| Compound | Symmetry | System | Theory | Remark | Top optical phonon [cm⁻¹] | experiment |
|---|---|---|---|---|---|---|
| wurtzite boron phosphide | - | - | PET-OMAD-S (machine-learned potential) | without LO-TO splitting | 788 | BP (zinc blende, F-43m): highest zone-centre phonon 794 cm⁻¹ (300 K, Raman scattering) |
| Nowotny–Juza lithium zinc phosphide | - | [001] axis strained uniaxially by -1.5% | GGA-PBEsol | without LO-TO splitting | 397 | unstrained LiZnP (F-43m): highest zone-centre phonon 363 cm⁻¹ (Raman scattering) |
| L12 LaPd3 | Pm-3m | -3.6% biaxial strain in the (001) plane | GGA-PBEsol | without LO-TO splitting | 180 | - |
| CaAl2Si2-type Cd₂BaAs₂ | P-3m1 | - | GGA-PBEsol | without LO-TO splitting | 165 | - |
| RuSe2 | Pa-3 | at 6 GPa | GGA-PBEsol | without LO-TO splitting | 302 | - |
| rutile rhodium dioxide | - | - | PET-OMAD-S (machine-learned potential) | without LO-TO splitting | 730 | - |
| AlB2-type yttrium diboride | P6/mmm | +1.5% (10-10) biaxial strain, out-of-plane dimension fixed | PET-MAD-S 1.6 (machine-learned potential) | without LO-TO splitting | 589 | - |
| Ca₃BN₃ | P4/mmm | (001) biaxial strain, ε = -1.2% | GGA-PBEsol | without LO-TO splitting | 1706 | - |